Calculations on Mg5CdS6 [P-3m1] with r2SCANh yield a theoretical bandgap energy of 3.14 eV.

Calculations on K4MgP2 [R-3m] with r²SCAN yield a theoretical bandgap energy of 0.89 eV.

Calculations on Ag2NiF8 [P-1] with r2SCAN+U yield a magnetic moment of 0.00 Bohr magnetons per atom.

With r2SCAN+rVV10, we obtain for TlSbTe2 [P-1] a shear modulus of elasticity of 11 GPa and a modulus of elasticity of 29 GPa.

Calculations on YCo4Ge2 [P42/mnm] with GGA-PBEsol yield a bulk modulus K of 180 GPa.

With r²SCAN, we obtain for TaMoC [Pca21] a magnetic moment of 0.00 Bohr magnetons per atom.

Calculations on ThCo3Ni2 [P6/mmm] with r²SCAN yield a magnetic moment of 0.00 Bohr magnetons per atom.

With r²SCAN, we obtain for LiOsN2 [P63/mmc] a theoretical bandgap energy of 0.00 eV.

With r²SCAN, we obtain for NiAs2 [Pbca] an average volume per atom of 16.0 A^3/atom. In experiments on NiAs2 (Pbca), the volume is 16.03 Å³/atom (diffraction).

With GGA-PBEsol, we obtain for Li2B2S5 [Cmcm] a magnetic moment of 0.00 Bohr magnetons per atom.

Calculations on Mn2Be [I4/mcm] with r²SCAN yield a maximum on-site magnetic moment of 3.24 μB, a μ_0M_s of 0.00 T, an abs(P(EF)) of 0.0 % and an energy advantage of parallel spin alignment over the best alternative arrangement of -201 meV per magnetic atom.

With r²SCAN, we obtain for NaCuMnTe2 [R3m] a ΔEf of -0.60 eV per atom.

With r2SCAN+U, we obtain for Li3Fe2O5 [C2/m] a ΔEf of -1.89 eV per atom.

With r2SCAN+rVV10, we obtain for AgBO2 [P21/c] a ΔEf of -1.63 eV per atom.

Calculations on V3Te [Pm-3n] with GGA-PBEsol yield a theoretical bandgap energy of 0.00 eV.

With r²SCAN, we obtain for Gd2LuSi2H4 [Cmmm] a bulk modulus K of 87 GPa.